Computed values

MnCuAl2 (space group No. 123) | MACE-MPA-0 (machine-learned potential) | volume: 13 Å³ per atom
Mg2Cd3Zn3O8 (space group No. 156) | PBEsol | volume: 13 Å³ per atom
NiGe (space group No. 221) | PBEsol | volume: 13 Å³ per atom; vs experiment: NiGe (Pnma): volume 13.40 Å³/atom (diffraction)
HfZrTa3NbC6 (space group No. 8), +1.5% uniaxial strain parallel to [001] | PBEsol | volume: 12 Å³ per atom
C49-TiSi2, +1.5% uniaxial strain parallel to [010] | PBEsol | volume: 14 Å³ per atom; vs experiment: unstrained TiSi2 (Fddd): volume 14.14 Å³/atom (diffraction)
Mg2TiSiO6 (space group Cm) | AM05 | volume: 11 Å³ per atom
TiTaSiGe (space group No. 47), (001) in-plane biaxial strain of -1% | PBEsol | volume: 15 Å³ per atom
VOTe (space group No. 65) | PBE | volume: 17 Å³ per atom